DFT results

Calculations on a zinc dopant on a copper site (Zn_Cu) in cuprite (cuprous oxide) (1/16 substitution) with GGA-PBEsol yield a calculated max. energy gap near EF of 0.349 eV and a calculated E_LUMO − E_HOMO of 0.000 eV. Experimentally, undoped Cu2O (cuprite, Pn-3m) has a band gap of 2.1 eV.
Calculations on B substituting for Sn in zinc-blende SnC (space group F-43m) (25% B) with HSEsol yield a calculated max. energy gap near EF of 1.665 eV and a calculated E_LUMO − E_HOMO of 0.000 eV.
Calculations on WMo3S8 (space group #1) with GGA-PBEsol yield a calculated max. energy gap near EF of 0.760 eV and a calculated E_LUMO − E_HOMO of 0.760 eV.
With r2SCAN0, we obtain for InGaAlP3 (space group #156) (+1% biaxial strain in the (0001) plane, indexed on the ordered cell) a calculated max. energy gap near EF of 2.850 eV and a calculated E_LUMO − E_HOMO of 2.850 eV.
With HSE06@PBE, we obtain for GeSn2N4 (space group Pm) a calculated max. energy gap near EF of 1.447 eV and a calculated E_LUMO − E_HOMO of 1.447 eV.
With BLYP, we obtain for GaAlN2 (space group #31) a calculated max. energy gap near EF of 3.189 eV and a calculated E_LUMO − E_HOMO of 3.189 eV.
Calculations on GeCS4 (space group #82) with HSE06@PBE yield a calculated max. energy gap near EF of 2.908 eV and a calculated E_LUMO − E_HOMO of 2.908 eV.
With r2SCAN+rVV10, we obtain for a tellurium dopant on a bromine site (Te_Br) in InBr (indium(I) bromide) (space group #63) (1/12 substitution) a calculated max. energy gap near EF of 0.506 eV and a calculated E_LUMO − E_HOMO of 0.000 eV. In the lab, InBr (Cmcm) shows a band gap of 2.13 eV (an indirect exciton gap, at 2 K, by wavelength-modulated absorption, on a single crystal).